DFT-r2SCAN run on BaCoSO [P21/m] finished: calculated electronic band gap = 1.30 eV [experiment: BaCoSO (Cmcm): band gap = 1.3 eV (single crystal, 295 K, optical conductivity from reflectance)]
PBEsol+D3(BJ) run on SrAl4O7 [C2/c, no. 15], +2% biaxial strain in the (001) plane finished: calculated direct band gap = 3.552 eV [experiment: SrAl4O7 (C2/c): optical gap = 5.11 eV (powder, doped with 15% Dy3+, combustion synthesis, UV absorption)]
DFT (LDA) run on CdI2-type PdTe2 finished: density of states within about 0.2 eV of the Fermi energy = 0.476 states/eV per atom, average vF = 6.748 10⁵ m/s
PET-OMat-S (machine-learned potential) run on YNiIn2 [Cmcm, no. 63] finished: ΔEf = -0.46 eV per atom
BEEF-vdW run on CrMoNi8 [P4/m, no. 83] finished: ΔEf = -0.03 eV per atom
mBEEF run on RuAs4 [P-1, no. 2] finished: electron band mass = 0.44 mₑ
DFT-PBEsol run on BaCa3BiTe2Br [Immm] finished: directional harmonic mean hole mass ⟨1/mh*⟩⁻¹ = 0.225 mₑ, shear modulus (VRH average) = 19.32 GPa, Young's modulus (Voigt–Reuss–Hill average) = 48.29 GPa, frequency of the highest optical mode at Γ in the computed cell = 174.5 cm^-1, alloy formation enthalpy from the I4/mmm parent compounds Ba4BiTe2Br and Ca4BiTe2Br = 39.41 meV/atom, Hill-averaged Poisson ratio = 0.249
DFT-r2SCAN run on Al4NP3 [P-4m2, no. 115] finished: directional harmonic mean hole mass ⟨1/mh*⟩⁻¹ = 0.399 mₑ
TM run on InAl5AsSb5 [P3m1, no. 156], +3% biaxial strain in the (11-20) plane finished: mean atomic volume = 30.0 Å³ per atom
mBJ run on ordered Mg0.2Cd0.8Se0.2Te0.8 [R3m, no. 160] finished: calculated direct band gap = 1.576 eV
PBEsol+SOC run on D022-Mn3Ga, -2% uniaxial strain along [001] finished: density of states within about 0.2 eV of the Fermi energy = 0.791 states/eV per atom, maximum local spin moment = 2.981 Bohr magnetons, largest absolute orbital contribution to an atom's magnetic moment = 0.020 Bohr magnetons [experiment: unstrained Mn3Ga (I4/mmm): ordered moment = 2 μB (powder, for Mn, neutron diffraction)]
DSH+SOC run on InGa6P7 [R3m, no. 160], +2% biaxial strain in the (0001) plane finished: calculated electronic band gap = 1.88 eV